With DFT-HSE06, we obtain for NiPt₂ (space group #63) a calculated E_g of 0.00 eV.
Calculations on EuNiPH (space group #129) with DFT-HSE06 yield a calculated E_g of 0.00 eV.
Calculations on TiIrZnAl (space group F-43m) with DFT-HSE06 yield a calculated E_g of 0.71 eV.
Calculations on FeNbO₄ (space group #30) with DFT-HSE06 yield a calculated E_g of 3.61 eV. When FeNbO4 (alloy, Pbcn) is measured, the band gap is 2.08 eV (photoelectrochemical spectral response).